zincblende AlAs in F-43m by DFT (PBEsol) → volume per atom 22.9 Å³ per atom [experimental value: volume = 22.67 Å³/atom (diffraction)]
cubic ZnTe by DFT (PBEsol) → stiffness matrix element C44 32.34 GPa, polycrystalline Poisson's ratio ν (Hill average) 0.294, polycrystalline longitudinal sound velocity 3.803 km/s, transverse wave speed cT in a polycrystalline solid 2.054 km/s, Debye temperature derived from elastic moduli 224.9 K [experimental value: C44 = 31.2 GPa (cubic), Poisson's ratio = 0.31, longitudinal speed of sound = 3.8 km/s (298 K), Debye temperature = 225 K (from low-temperature elastic constants, on a single crystal)]
Ti2CuAl in P4/mmm by r2SCAN meta-GGA (remark: without LO-TO splitting) → ω_max(Γ) 320 cm⁻¹
OsAl2 in I4/mmm, -0.5% biaxial strain in the (110) plane by DFT (PBEsol) → shear modulus (VRH average) 154.0 GPa, VRH-averaged elastic modulus E 370.4 GPa, total energy per atom referenced to zero strain 1.012 meV/atom, half-trace of the in-plane stress tensor (compression negative) -2.339 GPa, polycrystalline Poisson's ratio ν (Hill average) 0.202
InGaN2 in P3m1, -1.2% biaxial strain in the (0001) plane by PBEsol on HSE06 bands + spin-orbit coupling → directionally averaged electron mobility at 300 K 1629 cm²/Vs, electron mobility (strain-plane average, 300 K) 1491 cm²/Vs, electron drift mobility at 300 K, perpendicular to the strain plane 1906 cm²/Vs, directionally averaged hole mobility at 300 K 48.33 cm²/Vs, mean mobility of holes parallel to the strained plane at 300 K 56.10 cm²/Vs, mobility of holes along the normal to the strained plane at T = 300 K 32.77 cm²/Vs
K2Sb2Al2O7 in P-3m1 by DFT (PBEsol) → average electron effective mass 0.68 m₀
cubic K3Sb in Fm-3m by r2SCAN meta-GGA → computed smallest valence-to-conduction band gap at the same k-point 1.332 eV [experimental value: band gap = 1.4 eV (cubic, p-type)]
Ti2WRu3 in P4/mmm by PET-OMat-S (machine-learned potential) → volume per atom 14.7 Å³ per atom